compound & space group & case & measured & method & remark & result \\
\hline
Ta$_8$CN$_7$ & Fm$\bar{3}$m & - & - & DFT-r2SCAN & - & net moment 0.00 μB/atom \\
LiPtAl2 & Fm-3m & - & volume = 13.44 Å³/atom (diffraction) & DFT-r2SCAN & - & volume 13.8 Å³/atom \\
orthorhombic SiS2 & Ibam & - & - & rev-vdW-DF2 & - & Debye mean of the sound speeds 1.52 km/s; highest sound speed in any direction 7.90 km/s; lowest sound speed in any direction 0.64 km/s; acoustic impedance of a polycrystal 7.6 MRayl; least lattice thermal conductivity at 300 K by Cahill's model 0.47 W/(m K) \\
AlNi$_2$Dy$_2$ & Immm & - & - & DFT-r2SCAN & - & volume 18.4 Å³/atom \\
Al$_2$Ta$_3$Si$_4$ & C2 & - & - & DFT-r2SCAN & - & energy of formation -0.41 eV/atom \\
Ba3S4I2 & C2/m & - & - & r²SCAN+rVV10 & - & net moment 0.00 μB/atom \\
ZrSiO$_4$ & I4$_1$/amd & - & bulk modulus = 230 GPa (zircon, tetragonal, earlier measurement) & DFT-r2SCAN & - & bulk modulus 226 GPa \\
Ag$_3$SbSe$_2$S$_2$ & C2 & - & - & DFT-r2SCAN & - & electronic permittivity by r2SCAN 9.78 \\
Sn$_6$Cd$_3$Ca$_2$ & Cmcm & (130) surface & - & DFT-r2SCAN & - & surface energy 0.64 J/m2 \\
Ga$_2$Zn$_3$Te$_6$ & C2 & - & - & DFT-r2SCAN & - & bulk modulus 38 GPa \\
CoV$_8$ & R$\bar{3}$ & - & - & DFT-r2SCAN & - & bulk modulus 174 GPa \\
Ni$_3$Sr$_4$O$_9$ & P321 & double counting: following, kelvin: 600 & - & r²SCAN+DMFT at 600 K, paramagnetic & - & paramagnet's gap by DMFT 1.7 eV; paramagnet's largest lasting local moment along one axis by DMFT 1.90 μB; largest instantaneous local moment along one axis by DMFT 1.92 μB \\
CdAlSbTe & R3m & - & - & AFQMC on cohesion (with the RPA's size correction) & - & cohesive energy by AFQMC 2.88 eV per atom; share of the cohesive energy that comes from correlation 47 % \\
Rh$_4$RuHf$_3$ & Pbam & - & - & r²SCAN+DMFT at 600 K with a fixed double counting & - & magnetic ions' share of the states at the poorer edge of the gap by DMFT, taken as 0 if there is no gap or a wide band sets it 0.00 % \\
half-Heusler SnRhNb & - & - & - & DFT-r2SCAN & - & net moment 0.00 μB/atom \\
CrPdO$_4$ & Cmmm & - & - & DFT-HSE06 & - & calculated least direct gap 1.75 eV; calculated band gap with spin-orbit coupling 1.48 eV \\
Ti$_2$Sc$_2$O$_7$ & C2/m & - & - & G0W0 with the Bethe-Salpeter equation (from r²SCAN) & estimated for the indirect exciton, with the direct one at 4.76 eV & calculated optical gap by G0W0 and the Bethe-Salpeter equation 4.65 eV \\
SnHgRb$_2$S$_4$ & I$\bar{4}$2m & - & - & DFT-HSE06 & - & calculated band gap 2.94 eV \\
Ag$_2$GeSeS$_2$ & Cmc2$_1$ & - & - & r²SCAN+rVV10 & - & energy of formation -0.26 eV/atom \\
TaAsTe & Immm & - & - & r²SCAN+rVV10 & - & energy of formation -0.41 eV/atom \\
PdRhP & P4/nmm & - & - & DFT-r2SCAN & - & density 9.24 g/cm³; energy above competing phases 12 meV/atom; cohesive energy 4.99 eV/atom; states at Fermi level 0.17 per eV per atom \\
Ga$_3$Co$_2$La$_3$ & C2/m & - & - & DFT-PBEsol & - & bulk modulus 71 GPa \\
Mn3CoSi4 & R3 & - & - & DFT-r2SCAN & - & largest atomic moment 2.10 μB; magnetisation 0.79 T; size of the spin polarisation at Fermi level 58 %; lead of parallel spins over the best other order 34 meV per magnetic atom \\
Na2ZnSi2O6 & Fdd2 & - & volume = 12.87 Å³/atom (diffraction) & the RPA on the volume (on PBEsol's orbitals) & - & volume by the RPA 12.89 Å³ per atom \\